DFT results

At the DFT (r2SCAN) level, cesium metavanadate [Pbcm] shows a max. polar LO freq. of 999 cm-1.

According to DFT (r2SCAN), SrSm2Al2O7 [I4/mmm] (at 600 K) has a lattice thermal conductivity along the a axis of 4.3 W m-1 K-1, a phonon thermal conductivity along b of 4.3 W m-1 K-1 and a c-axis phonon thermal conductivity kph of 3.2 W m-1 K-1.

At the r2SCAN+rVV10 level, Ba2GaSnAs [P21/m] (at 300 K) shows a median free path of the heat carriers of 25 nm, a median velocity of the phonons responsible for heat conduction of 1.6 km/s and a median lifetime of heat-carrying phonons of 14 ps.

According to r2SCAN+rVV10, RaFe2Se4 [I4/m] has a 298 K rms displacement ⟨u_c²⟩^(1/2) of radium atoms of 0.203 angstrom, an rms vibrational amplitude of radium in a direction perpendicular to c at 298 K of 0.135 angstrom, a 298 K rms displacement ⟨u_c²⟩^(1/2) of iron atoms of 0.091 angstrom, an rms vibrational amplitude of iron in a direction perpendicular to c at 298 K of 0.117 angstrom, a 298 K rms displacement ⟨u_c²⟩^(1/2) of selenium atoms of 0.115 angstrom and an rms vibrational amplitude of selenium in a direction perpendicular to c at 298 K of 0.122 angstrom.

At the DFT (r2SCAN) level, LiZnPS4 [I-4] shows a volume per atom of 21.4 Å^3/atom. In experiments on it, the volume is 20.96 Å³/atom (diffraction).

According to r2SCAN+rVV10 and r2SCAN, Ga1 P1 Se3 Te1 [P1] has a mean longitudinal optical phonon energy of 21 meV.

According to DFT (r2SCAN), Ga1 Li1 O4 Si1 [Pna2_1] has a ν of the strongest IR band of 908 cm-1, an integrated intensity of the strongest infrared absorption band of 522 km/mol, an IR intensity summed over all modes of 4124 km/mol and a max. polar LO freq. of 1062 cm-1.

According to r2SCAN+rVV10, Ba6 S5 Te1 [C2/m] has a S rms displacement from equilibrium along a, ⟨u_a²⟩^(1/2), at 298 K of 0.110 angstrom, a square root of the b-axis mean-square displacement of S at 298 K of 0.110 angstrom and a 298 K rms displacement ⟨u_c²⟩^(1/2) of sulfur atoms of 0.111 angstrom.

At the DFT (r2SCAN) level, MgAl2S4 [Fd-3m] (at 300 K) shows a frequency below which phonons contribute 50% of κL of 75 cm-1 and a frequency below which phonons contribute 90% of κL of 235 cm-1.

At the r2SCAN+rVV10 level, As2 Ba1 Sr2 [P-3m1] (T/K = 600) shows a frequency below which phonons contribute 50% of κL of 40 cm-1 and a frequency below which phonons contribute 90% of κL of 109 cm-1.

According to hybrid DFT (HSE06), C8H6N6NiZn [C2/c] has a high-frequency dielectric constant of 2.45, a refractive index (RI) of 1.57, a birefringence magnitude of 0.127, a normal-incidence reflectance below the band gap of 0.049 and an electronic dipole polarizability of 22.1 Å³ per formula unit.

According to r2SCAN and HSE06, Al1 Cu1 Ga1 O4 [P4_122] has a max. longitudinal piezo coefficient e of 0.00 C/m2, a longitudinal piezoelectric d constant maximised over direction of 0.0 pC/N, a largest piezoelectric shear constant d of 0.5 pC/N, an abs(dh) of 0.0 pC/N, a maximum longitudinal piezoelectric voltage coefficient of 0.0 mV m/N and a highest thickness coupling coefficient k_t² of 0.0 %.